GaN₂Sc [P3m1] / DFT-PBEsol / crystal density 4.645 g/cm³ / mean NN distance 1.984 Å / lattice parameter a 3.358 Å / c lattice constant 5.224 Å / average distance from the Sc site to its 4 nearest neighbors 2.056 Å
TaNb3 [P4/mmm] / DFT-PBEsol / crystal density 10.87 g/cm³ / mean NN distance 2.833 Å / lattice parameter a 3.271 Å / c lattice constant 6.562 Å / d_avg (Nb site to first-shell neighbours) 2.981 Å
CdS [P63/mmc] / DFT-PBEsol / crystal density 5.969 g/cm³ / mean NN distance 2.719 Å / lattice parameter a 3.815 Å / c lattice constant 6.377 Å / shortest Cd–X distance (X any atom) 2.719 Å; vs observed: CdS (P63mc): density 4.82 g/cm³ (300 K)
B1 lanthanum monoselenide / DFT-PBEsol / crystal density 6.633 g/cm³ / mean NN distance 3.010 Å / lattice parameter a 6.020 Å / average distance from the Se site to its 6 nearest neighbors 3.010 Å; vs observed: a = 6.048 Å (diffraction)
Cu₂Sb₂Sr [P-3m1] / DFT-PBEsol / crystal density 6.384 g/cm³ / mean NN distance 2.710 Å / lattice parameter a 4.418 Å / c lattice constant 7.052 Å / average distance from the Cu site to its 4 nearest neighbors 2.575 Å
Al₃Rh [Pm-3m] / DFT-PBEsol / crystal density 5.377 g/cm³ / mean NN distance 2.718 Å / lattice parameter a 3.843 Å / average distance from the Rh site to its 12 nearest neighbors 2.718 Å
TaV₂ Laves phase [Fd-3m], +3% biaxial strain in the (001) plane / DFT-PBEsol / crystal density 10.47 g/cm³ / mean NN distance 2.610 Å / shortest V nearest-neighbour distance 2.488 Å / maximum first-shell bond length around vanadium 2.568 Å / strain perpendicular to the (001) plane -3.534 %
rubidium indium diselenide [R-3m] / DFT-PBEsol / crystal density 5.259 g/cm³ / mean NN distance 2.937 Å / lattice parameter a 4.082 Å / c lattice constant 23.52 Å / average distance from the Rb site to its 6 nearest neighbors 3.385 Å
TaTiC2 [P4/mmm], 1 + 1 superlattice / DFT-PBEsol / crystal density 10.03 g/cm³ / mean NN distance 2.184 Å / lattice parameter a 3.095 Å / c lattice constant 4.369 Å / average nearest-neighbor distance around Ta (CN = 6) 2.187 Å / average nearest-neighbor distance around Ti (CN = 6) 2.187 Å
vanadium [Im-3m] / DFT-PBEsol / crystal density 6.527 g/cm³ / mean NN distance 2.563 Å / lattice parameter a 2.959 Å / average distance from the V site to its 8 nearest neighbors 2.563 Å; vs observed: density 6110 kg/m³ (cubic, 298 K), a = 3.02 Å (cubic)
NTiW [P4/nmm] / DFT-r2SCAN / crystal density 11.34 g/cm³ / mean NN distance 2.160 Å / lattice parameter a 3.036 Å / c lattice constant 7.809 Å / d_avg (Ti site to first-shell neighbours) 2.151 Å
β-Zr [Im-3m] / DFT-PBEsol / crystal density 6.950 g/cm³ / mean NN distance 3.048 Å / lattice parameter a 3.519 Å / shortest Zr–X distance (X any atom) 3.048 Å; vs observed: density 6.44 g/cm³ (β, bcc, high-temperature phase), a = 3.609 Å (β, cI2)